DFT results

MACE-MPA-0 (machine-learned potential) run on Co2Ni3Si10 (R-3m), -0.8% biaxial strain in the (0001) plane finished: average volume per atom = 13.1 A^3/atom
PET-OMAD-S (machine-learned potential) run on ordered SnS0.75Se0.25 (R-3m), at 1.5 GPa finished: average volume per atom = 23.7 A^3/atom
PBE run on AlAuK2I6 (P4/mmm), at 6 GPa finished: average volume per atom = 33.0 A^3/atom
PW91 run on fcc Pd finished: average volume per atom = 15.3 A^3/atom; vs expt.: volume 14.75 Å³/atom (diffraction)